{"compound": "WTe₂", "space_group": "R3m, #160", "method": "LDA", "calculated min. direct gap [eV]": 1.231}
{"compound": "Au₃SF₂", "space_group": "Immm, #71", "system": "+0.8% axial strain in the [100] direction", "method": "HSE06+D3(BJ)", "DOS near E_F (about ±0.2 eV) [states/eV per atom]": 0.160, "energy difference ΔE with respect to the unstrained lattice [meV per atom]": 0.254, "uniaxial stress (+ tensile, − compressive) [GPa]": 0.625}
{"compound": "Cd₅MgS₅Se", "space_group": "P3m1, #156", "method": "r2SCAN", "remark": "without LO-TO splitting", "highest phonon wavenumber at q = 0 (without LO–TO splitting) [1/cm]": 367}
{"compound": "HfTa₃Rh₄", "space_group": "Cm, #8", "method": "r2SCAN", "DOS near E_F (about ±0.2 eV) [states/eV per atom]": 0.750}
{"compound": "Al₂GaAs₃", "space_group": "R3, #146", "method": "PBEsol", "atomic volume [A^3/atom]": 22.8}
{"compound": "ZrNiGe", "space_group": "P63mc", "method": "PBEsol", "DOS near E_F (about ±0.2 eV) [states/eV per atom]": 0.266, "shear modulus (VRH average) [GPa]": 90.65, "Hill Young's modulus E_H [GPa]": 228.0, "elastic stiffness coefficient c11 [GPa]": 283.3, "elastic stiffness coefficient c12 [GPa]": 117.3, "elastic stiffness coefficient c13 [GPa]": 96.68}
{"compound": "Nb₄CuAg", "space_group": "P4mm, #99", "method": "LDA", "DOS near E_F (about ±0.4 eV) [states/eV per atom]": 0.819}
{"compound": "TiGaAl₂", "space_group": "I4/mmm, #139", "method": "HSE06", "ΔH_f [eV atom⁻¹]": -0.45}
{"compound": "Sc₃In₃TiSe₈", "space_group": "R3̄m, #166", "method": "r2SCAN", "atomic volume [A^3/atom]": 26.0}
{"compound": "Na₂LiRhH₆", "space_group": "P3̄m1, #164", "system": "+1.6% (0001) biaxial strain, out-of-plane dimension fixed", "method": "RS-DDH", "calculated electronic band gap [eV]": 5.51}
{"compound": "CoIrAg", "space_group": "I4mm, #107", "method": "PBEsol", "lowest zone-center optical phonon frequency (negative if imaginary) [1/cm]": 103.7}
{"compound": "Ir₅Co₃", "space_group": "P4/mmm, #123", "method": "r2SCAN", "DOS near E_F (about ±0.2 eV) [states/eV per atom]": 1.094, "spin polarization near the Fermi level [%]": -7.57, "highest spin moment of any atom [μ_B]": 1.915}
{"compound": "Rb₂ScCl₅", "space_group": "P4/mmm, #123", "method": "r²SCAN+D3(BJ)-ATM+SOC", "atomic volume [A^3/atom]": 31.9}
{"compound": "Mg₃La₂Ag", "space_group": "Pmm2, #25", "method": "HSE06", "DOS near E_F (about ±0.4 eV) [states/eV per atom]": 0.674}
{"compound": "TiOs2Ge", "space_group": "Fm-3m", "method": "RPA@r²SCAN", "ΔH_f [eV atom⁻¹]": -0.38}
{"compound": "EuOCl", "space_group": "R3̄m, #166", "method": "PBEsol", "remark": "doubtful", "length of lattice vector c [Å]": 28.71}
{"compound": "double perovskite Sr₂AlTaO₆", "system": "biaxial ε_∥ = +3%, (110) plane", "method": "r2SCAN", "remark": "without LO-TO splitting", "highest phonon wavenumber at q = 0 (without LO–TO splitting) [1/cm]": 823}
{"compound": "HgZn₄SSe₄", "space_group": "R3m, #160", "system": "biaxial ε_∥ = -0.5%, (101̄0) plane", "method": "PBEsol", "calculated min. direct gap [eV]": 0.208}
{"compound": "VIr2Zn", "space_group": "P4/mmm", "method": "PBEsol", "orientation-averaged ρλ product [10⁻¹⁶ Ω m²]": 6.329, "ρ_0λ within the basal plane [10⁻¹⁶ Ω m²]": 6.008, "ρλ along the c-axis [10⁻¹⁶ Ω m²]": 7.085, "Poisson's ratio ν_H in the Hill approximation": 0.320, "polycrystalline longitudinal sound velocity [km/s]": 5.027, "transverse wave speed c_T in a polycrystalline solid [km/s]": 2.587}
{"compound": "Mg₂Sn₂P₃As", "space_group": "C2, #5", "system": "biaxial ε_∥ = +0.75%, (001) plane", "method": "HSE06", "calculated electronic band gap [eV]": 1.85}
{"compound": "AlNi₂", "space_group": "I4/mmm, #139", "method": "r2SCAN", "calculated electronic band gap [eV]": 0.00}
{"compound": "LaRhGa₃", "space_group": "I4mm, #107", "method": "HSE06", "remark": "without LO-TO splitting", "highest phonon wavenumber at q = 0 (without LO–TO splitting) [1/cm]": 233}
{"compound": "α-GeTe", "experiment": "GeTe (Fm-3m): volume = 27.16 Å³/atom (diffraction)", "method": "rSCAN", "atomic volume [A^3/atom]": 28.2}
{"compound": "CaNiF₆", "space_group": "R3̄, #148", "system": "+4.5% axial strain in the [11̄00] direction", "method": "HSE06", "calculated min. direct gap [eV]": 4.385}
{"compound": "ordered TiS₁.₅Se₀.₅", "space_group": "Pm, #6", "method": "rVV10", "atomic volume [A^3/atom]": 20.4}
{"compound": "Ti₂InC MAX phase", "system": "-0.75% axial strain in the [0001] direction", "method": "r2SCAN", "lowest zone-center optical phonon frequency (negative if imaginary) [1/cm]": 68.76}
{"compound": "hexagonal Fe₂Ge", "method": "r2SCAN", "remark": "doubtful; without LO-TO splitting", "highest phonon wavenumber at q = 0 (without LO–TO splitting) [1/cm]": 273}
{"compound": "Ca₃PbF₈", "space_group": "Pm3̄m, #221", "system": "biaxial ε_∥ = +0.8%, (001) plane", "method": "r2SCAN", "lowest zone-center optical phonon frequency (negative if imaginary) [1/cm]": 103.3, "average high-frequency dielectric constant": 2.445, "n_avg (long-wavelength limit, mean over directions)": 1.564, "birefringence (n_e − n_o)": -0.005}
{"compound": "Al3PAs2", "space_group": "P63mc", "system": "-2% uniaxial strain along [1-100]", "method": "HSE06", "calculated electronic band gap [eV]": 2.08}
{"compound": "Ba3Ga2O6", "space_group": "I4/mmm", "method": "r2SCAN", "remark": "without LO-TO splitting", "highest phonon wavenumber at q = 0 (without LO–TO splitting) [1/cm]": 600}
{"compound": "RbO₃", "space_group": "P2₁, #4", "method": "PBEsol", "DOS near E_F (about ±0.2 eV) [states/eV per atom]": 0.949}
{"compound": "Ag2GaBSSe3", "space_group": "P1", "method": "r2SCAN", "ΔH_f [eV atom⁻¹]": -0.38}